DFT results

We ran WC on the neutral Ba_i defect in BaCuAs in P2_13, No. 198 (supercell size: 24 atoms) and found that its calculated widest gap in the density of states around E_F is 0.389 eV and its calculated HOMO-LUMO gap is 0.000 eV.
We ran DD-RSH-CAM on the Mo_V defect in NaCaVO4 in Cmcm, No. 63 (on 1 of 4 sublattice sites) (remark: doubtful) and found that its calculated widest gap in the density of states around E_F is 4.347 eV.
We ran LAK on the Pt_Sn defect in tetragonal rutile SnO2 (on 1 of 8 sublattice sites) and found that its calculated widest gap in the density of states around E_F is 1.794 eV and its calculated HOMO-LUMO gap is 1.794 eV. In experiments on undoped SnO2 (rutile, P42/mnm), the band gap is 3.8 eV (powder, UV-vis-NIR diffuse reflectance).
When the neutral H_i defect in Cd3S2Se in Immm, No. 71 (supercell size: 30 atoms) is calculated with hybrid DFT (HSE06), the calculated widest gap in the density of states around E_F is 0.645 eV and the calculated HOMO-LUMO gap is 0.000 eV.
We ran hybrid DFT (HSE06) on a neutral Ir vacancy in K2CuIrH6 in P-3m1 (60-atom cell) and found that its calculated widest gap in the density of states around E_F is 2.101 eV, its calculated HOMO-LUMO gap is 0.000 eV, its total spin magnetic moment of the cell is 1 μ_B and its maximum local spin moment is 0.211 μ_B.
When Rb6Zn3PTe5 in P-1, No. 2 (two widely spaced dopants) is calculated with DFT (LDA), the calculated widest gap in the density of states around E_F is 1.266 eV and the calculated HOMO-LUMO gap is 0.000 eV.
When Ba2MgH6 in Fm-3m, No. 225 is calculated with hybrid DFT (HSE06), the calculated widest gap in the density of states around E_F is 3.349 eV and the calculated HOMO-LUMO gap is 3.349 eV.
We ran HISS on the Cl_Se defect (6-fold site) in SrCaMnSe3 in Cmcm, No. 63 (on 1 of 18 sublattice sites) (remark: not the ground state; doubtful: the step to a band edge, which was taken from another method's bands, may not hold here) and found that its calculated widest gap in the density of states around E_F is 2.575 eV.
We ran MS-B86bl on the neutral v_Mn defect (site 2 of 2) in Mn2FeTaO6 in R3, No. 146 (supercell size: 40 atoms) and found that its calculated widest gap in the density of states around E_F is 0.462 eV and its calculated HOMO-LUMO gap is 0.462 eV.
When reidite (ZrSiO4) in I4_1/a, No. 88 is calculated with B1WC, the calculated widest gap in the density of states around E_F is 5.831 eV and the calculated HOMO-LUMO gap is 5.831 eV. Measurements on ZrSiO4 (I41/amd) find a band gap of 7.1 eV (estimate from synchrotron-excited luminescence spectra).
We ran hybrid DFT (HSE06) on MgZn3S2Se2 in P3m1, No. 156 and found that its calculated widest gap in the density of states around E_F is 2.546 eV and its calculated HOMO-LUMO gap is 2.546 eV.
When the Cu_Ag defect in Ag2HgO4 in I4_1/a, No. 88 (on 1 of 8 sublattice sites) is calculated with hybrid DFT (HSE06), the calculated widest gap in the density of states around E_F is 1.934 eV and the calculated HOMO-LUMO gap is 1.934 eV.
We ran HISS on a 2D form of Te2As2Se and found that its calculated widest gap in the density of states around E_F is 1.419 eV and its calculated HOMO-LUMO gap is 1.419 eV.
When MgHgTe2 in P-4m2 is calculated with PBEsol+D3, the calculated widest gap in the density of states around E_F is 0.853 eV and the calculated HOMO-LUMO gap is 0.853 eV.
When the I_Se defect (next to 2 Bi and 1 Sb) in BiSbSe2Te in P-1, No. 2 (on 1 of 12 sublattice sites) is calculated with PBEsol+D3(BJ), the calculated widest gap in the density of states around E_F is 0.602 eV and the calculated HOMO-LUMO gap is 0.000 eV. As measured, undoped BiSbSe2Te (tetradymite solid solution, R-3m) has a band gap of 0.3 eV (77 K, scanning tunneling spectroscopy).
We ran r²SCAN+rVV10 on the Au_Ni defect in Ni2SiO4 spinel (on 1 of 16 sublattice sites) and found that its calculated widest gap in the density of states around E_F is 1.451 eV and its calculated HOMO-LUMO gap is 0.000 eV.